Calculated properties

formula; space group; observed; theory; remark; result
HgSbO3; P41212; -; DFT-HSE06; -; computed direct band gap 2.62 eV
rhombohedral tricalcium silicate; R3m; density 3.224 g/cm³ (hexagonal); PBE0; -; "computed direct band gap 5.58 eV; D_calc 3.08 g/cm^3; ΔE vs. competing phases 55 meV/atom"
CrHf2Ge2TaN8; P2221; -; DFT-HSE06; -; computed direct band gap 0.68 eV
UBiBaCsO7; Imma; -; DFT-HSE06; -; "computed direct band gap 2.67 eV; D_calc 7.26 g/cm^3; ΔE vs. competing phases 16 meV/atom"
MgSi8C8; R-3m; -; DFT-HSE06; -; computed direct band gap 3.69 eV
CdTe2; Cc; -; DFT-HSE06; -; computed direct band gap 1.12 eV
Sr2Sn; Pnma; -; optB88-vdW; -; computed direct band gap 0.24 eV
Li2Si2O5; Ccc2; -; DFT-HSE06; -; computed direct band gap 7.24 eV
V5S8 (pentavanadium octasulfide); C2/m; -; DFT-HSE06; -; computed direct band gap 0.81 eV
Al2NaRbTe4; C2/c; -; DFT-HSE06; -; computed direct band gap 2.70 eV
Al2KGeAs; P3m1; -; DFT-HSE06; -; computed direct band gap 0.72 eV
Cs2GeTe3; C2/m; -; DFT-HSE06; -; "computed direct band gap 1.65 eV; computed fundamental gap including spin–orbit effects 1.49 eV; D_calc 4.13 g/cm^3; ΔE vs. competing phases 0 meV/atom"
NdBiTeO6; P212121; -; DFT-HSE06; 4f levels left out; computed direct band gap 4.62 eV
Na2CdBr4; Pbam; -; r2SCAN+rVV10; -; computed direct band gap 3.51 eV
Sn5Ag3P6; I-43m; -; HSEsol; -; "computed direct band gap 0.92 eV; computed fundamental gap including spin–orbit effects 0.88 eV; D_calc 5.84 g/cm^3; ΔE vs. competing phases 32 meV/atom"
TlInPO5H; Pna21; -; DFT-HSE06; -; "computed direct band gap 4.83 eV; D_calc 5.50 g/cm^3; ΔE vs. competing phases -11 meV/atom"
LiY3MgAs4; P2/m; -; DFT-HSE06; -; computed direct band gap 0.35 eV
NF3 (nitrogen trifluoride); I23; -; DFT-HSE06; -; computed direct band gap 9.10 eV
Sr2HfS4; Pbam; -; r2SCAN+rVV10; -; computed direct band gap 1.80 eV
LaTl3S3; P21/m; -; DFT-HSE06; -; computed direct band gap 2.00 eV
ZnSi36C36; P-3m1; -; DFT-HSE06; -; "computed direct band gap 2.00 eV; D_calc 3.29 g/cm^3; ΔE vs. competing phases 26 meV/atom"
WAlZnCuN4; I-4; -; DFT-HSE06; -; "computed direct band gap 2.52 eV; D_calc 7.00 g/cm^3; ΔE vs. competing phases 111 meV/atom"
ZrNH; P21/m; -; DFT-r2SCAN; -; computed direct band gap 1.60 eV
K3LuAs2O8; P-3m1; -; DFT-HSE06; -; "computed direct band gap 5.99 eV; computed fundamental gap including spin–orbit effects 5.85 eV"
ordered Mg0.2Zn0.8O; I4/m; Mg0.2Zn0.8O (alloy, Fm-3m): smallest direct gap 4.73 eV (film, abstract says band gap); DFT-HSE06; -; computed direct band gap 4.31 eV
RuMg2O4; Fd-3m; -; DFT-HSE06; -; computed direct band gap 2.14 eV
PdNa2C4; C2/m; -; HSEsol; -; "computed direct band gap 2.78 eV; D_calc 3.13 g/cm^3; ΔE vs. competing phases 412 meV/atom"
LuLa3BaSi3O13; P63; -; DFT-HSE06; -; computed direct band gap 6.52 eV
KNa3Li4(O2)4; P-3m1; -; DFT-r2SCAN; -; computed direct band gap 2.23 eV
Ag2CdGeS4; P-42m; Ag2CdGeS4 (Pna21): band gap 2.32 eV (UV/vis/NIR diffuse reflectance); DFT-HSE06; -; computed direct band gap 1.73 eV
cubic strontium germanate; -; "smallest direct gap 3.5 eV (cubic perovskite); SrGeO3 (triclinic, P-1): density 4.47 g/cm³ (direct density measurement)"; DFT-HSE06; -; "computed direct band gap 2.80 eV; D_calc 6.32 g/cm^3; ΔE vs. competing phases 123 meV/atom"
Sc2Si2O7 (scandium disilicate); P21/c; -; DFT-HSE06; -; computed direct band gap 6.84 eV